Relaxed structures from a DFT study of P on Ti's site in BaTiO3 (R3m)

They can include metastable forms and reference structures, such as a clean host or a free molecule. Learned potentials proposed many of the starting structures, and made any amorphous part.

A periodic cell (Ba12O36PTi11, net moment 1 μB), relaxed in DD-RSH-CAM with forces of up to 0.15 eV/Å left:
60
Lattice="-5.6797 6.5584 -4.6628 2.8399 8.198 4.6628 5.6797 6.5584 -4.6628" pbc="T T T"
O -1.283 12.243 -6.996
O 1.258 12.238 -7.019
O -2.845 9.839 -6.855
O 2.831 9.781 -6.872
O 1.414 17.165 -6.884
O 0 14.255 -6.526
P -0.005 12.75 -6.288
O 0.002 12.008 -4.958
Ba 2.794 11.516 -4.695
Ba 0.029 16.282 -4.654
O -2.862 6.551 -4.589
Ba -2.788 11.538 -4.635
O 4.313 13.962 -4.572
O 2.927 16.388 -4.56
O 1.359 18.809 -4.562
O 2.839 6.486 -4.523
O -4.322 9.037 -4.478
O 4.301 9.025 -4.476
O -1.374 9.131 -4.542
O 1.369 9.12 -4.54
O 1.654 14.031 -4.385
Ti 5.703 9.966 -3.612
Ti 2.964 14.761 -3.564
Ti -0.015 9.64 -3.401
Ba -0.001 13.182 -2.431
Ba 2.845 17.918 -2.355
Ba -0.004 3.314 -2.341
O -1.562 5.704 -2.34
Ba 2.892 8.145 -2.303
Ba -2.89 8.185 -2.294
O -0.008 8.26 -2.313
O -1.414 10.722 -2.296
O 1.439 10.728 -2.302
Ba 5.709 13.124 -2.284
O 1.427 5.746 -2.241
O 4.253 10.609 -2.217
O -2.905 13.05 -2.171
O 2.935 13.053 -2.184
O 4.321 15.603 -2.153
O -1.397 15.685 -2.183
O 1.381 15.65 -2.164
Ti 2.85 11.436 -1.289
Ti 0.034 6.543 -1.155
Ti -2.795 11.502 -1.204
Ti -0.004 16.424 -1.245
Ti 5.692 16.438 -1.219
Ba -0.002 9.901 0.013
O -1.413 12.293 0.04
O 1.376 12.345 0.046
Ba 2.861 14.733 0.001
O -0.008 4.881 0.095
O 1.405 7.468 0.136
O 2.766 9.908 0.08
O 4.29 12.278 0.109
O 4.046 7.518 0.275
Ti 5.635 13.05 1.042
Ti 0.091 13.162 1.023
Ti 2.746 8.288 1.084
O 1.377 9.08 2.496
Ba 2.843 8.206 4.572

A periodic cell (Ba12O36PTi11, charge +1), relaxed in HSE06:
60
Lattice="-5.6797 6.5584 -4.6628 2.8399 8.198 4.6628 5.6797 6.5584 -4.6628" pbc="T T T"
O -1.272 12.261 -6.982
O 1.296 12.268 -6.981
O 1.423 17.19 -6.873
O -2.844 9.871 -6.841
O 2.851 9.851 -6.848
O 0.007 14.289 -6.518
P 0.009 12.774 -6.257
Ti 2.849 8.253 -5.868
O 0.009 12.006 -4.923
Ba 2.787 11.538 -4.655
Ba -2.773 11.548 -4.639
Ba 0.009 16.293 -4.634
O 2.917 16.43 -4.553
O 1.369 18.835 -4.552
O 2.842 6.526 -4.506
O -2.828 6.569 -4.52
O -1.355 9.14 -4.507
O 1.379 9.13 -4.505
O 4.317 9.063 -4.464
O 4.318 13.995 -4.54
O 1.64 14.053 -4.384
Ti 5.693 9.986 -3.621
Ti 2.952 14.79 -3.556
Ti -0.001 9.634 -3.378
Ba 0 13.188 -2.417
Ba 0.001 3.305 -2.341
Ba -2.894 8.186 -2.275
Ba 2.908 8.165 -2.282
O -1.418 10.729 -2.272
O 1.427 10.736 -2.277
Ba 5.693 13.157 -2.281
Ba 2.844 17.936 -2.32
O -1.385 5.817 -2.182
O 1.385 5.809 -2.171
O 0.005 8.228 -2.245
O 4.264 10.634 -2.206
O -2.905 13.063 -2.159
O 2.923 13.07 -2.167
O -1.392 15.68 -2.164
O 4.319 15.643 -2.134
O 1.386 15.664 -2.146
Ti 2.851 11.455 -1.275
Ti 0.004 6.523 -1.189
Ti -2.837 11.468 -1.249
Ti -0.005 16.433 -1.235
Ba -0.003 9.893 0.035
Ba 2.854 14.731 0.007
O 0.001 4.953 0.088
O 1.37 7.447 0.119
O 2.766 9.892 0.096
O -1.362 12.34 0.082
O 4.294 12.298 0.13
O 1.394 12.359 0.1
O 1.366 2.514 0.198
O 4.047 7.507 0.276
Ti 5.674 13.049 1.036
Ti 0.017 13.113 1.005
Ti 2.738 8.272 1.088
O 1.374 9.098 2.509
Ba 2.846 8.228 4.586

A periodic cell (Ba12O36PTi11, charge -1), relaxed in r2SCAN with forces of up to 0.18 eV/Å left:
60
Lattice="-5.6797 6.5584 -4.6628 2.8399 8.198 4.6628 5.6797 6.5584 -4.6628" pbc="T T T"
Ba -0.006 13.117 -9.301
O -2.83 9.814 -6.916
O 2.832 9.815 -6.924
O -1.28 12.151 -6.903
O 1.292 12.167 -6.902
P 0.001 12.62 -5.964
Ti 2.856 8.251 -5.85
O 0.006 11.459 -4.809
Ba 0.003 16.231 -4.697
Ba 0.012 6.531 -4.633
O -1.402 9.014 -4.558
O 1.414 9.016 -4.554
O 4.254 9.087 -4.643
Ba -2.835 11.475 -4.625
Ba 2.843 11.476 -4.635
O 4.303 13.978 -4.582
O 2.872 16.381 -4.599
O 1.393 18.803 -4.587
O -2.881 6.539 -4.539
O 2.884 6.496 -4.508
O 1.612 13.956 -4.394
Ti -0.021 9.677 -3.459
Ti 5.702 9.791 -3.543
Ti 2.918 14.748 -3.513
O 5.671 8.408 -2.462
Ba -0.006 13.121 -2.386
Ba 2.84 17.891 -2.352
Ba -0.003 3.277 -2.327
O -1.427 5.778 -2.253
Ba 2.926 8.132 -2.28
Ba -2.922 8.155 -2.274
O 0.001 8.24 -2.296
O -4.221 10.703 -2.284
O -1.421 10.689 -2.297
O 1.43 10.693 -2.288
O 4.226 10.707 -2.273
Ba 5.683 13.119 -2.289
O 1.416 5.762 -2.239
O -2.882 13.101 -2.18
O 2.888 13.1 -2.178
O -1.42 15.615 -2.21
O 1.391 15.591 -2.2
O 4.312 15.579 -2.179
Ti 2.845 11.448 -1.246
Ti -2.848 11.477 -1.223
Ti -0.022 16.406 -1.226
Ti 0.003 6.475 -1.136
O 1.426 2.533 0.016
O -0.006 5.011 0.018
Ba -0.003 9.85 0.007
O 1.376 7.428 0.079
O 2.804 9.859 0.071
O -1.389 12.301 0.062
O 1.389 12.32 0.08
O 4.289 12.262 0.101
O 4.063 7.418 0.27
Ti 2.763 8.236 1.142
Ti 5.674 13.033 1.082
Ti 0.009 13.089 1.066
O 1.38 9.035 2.473

A periodic cell (Ba12O36PTi11, charge +1), relaxed in DD-RSH-CAM with forces of up to 0.13 eV/Å left:
60
Lattice="-5.6797 6.5584 -4.6628 2.8399 8.198 4.6628 5.6797 6.5584 -4.6628" pbc="T T T"
O -1.26 12.251 -6.998
O 1.289 12.257 -6.994
O 1.424 17.189 -6.877
O 2.845 9.837 -6.84
O -2.84 9.879 -6.843
O 0.009 14.264 -6.515
P 0.012 12.761 -6.276
O 0.01 12.022 -4.943
Ba 2.781 11.54 -4.66
Ba -2.763 11.559 -4.637
Ba 0.01 16.278 -4.638
O 2.921 16.425 -4.55
O 1.364 18.827 -4.554
O 2.849 6.516 -4.507
O -2.837 6.562 -4.519
O -1.348 9.141 -4.495
O 1.376 9.12 -4.494
O 4.325 9.072 -4.467
O 4.322 13.998 -4.537
O 1.657 14.062 -4.368
Ti 5.695 10.001 -3.628
Ti 2.97 14.791 -3.555
Ti 0 9.621 -3.365
Ba 0 13.194 -2.431
Ba -0.002 3.316 -2.345
Ba -2.9 8.184 -2.277
Ba 2.916 8.157 -2.288
O -1.42 10.72 -2.266
O 1.432 10.732 -2.276
Ba 5.696 13.155 -2.276
Ba 2.845 17.929 -2.318
O -1.383 5.821 -2.177
O 1.378 5.815 -2.163
O 0.003 8.223 -2.238
O 4.26 10.638 -2.211
O -2.907 13.047 -2.15
O 2.926 13.061 -2.162
O -1.389 15.698 -2.158
O 4.323 15.641 -2.132
O 1.374 15.676 -2.133
Ti 2.853 11.452 -1.279
Ti 0.003 6.527 -1.186
Ti -2.835 11.465 -1.248
Ti -0.009 16.445 -1.235
Ti 5.688 16.448 -1.205
Ba -0.005 9.903 0.033
Ba 2.854 14.724 0.007
O 0.002 4.962 0.087
O 1.367 7.458 0.121
O 2.761 9.897 0.092
O -1.36 12.337 0.08
O 4.3 12.297 0.132
O 1.385 12.362 0.103
O 1.363 2.528 0.194
O 4.029 7.521 0.292
Ti 5.679 13.037 1.032
Ti 0.011 13.117 0.996
Ti 2.722 8.288 1.083
O 1.371 9.101 2.506
Ba 2.845 8.229 4.575
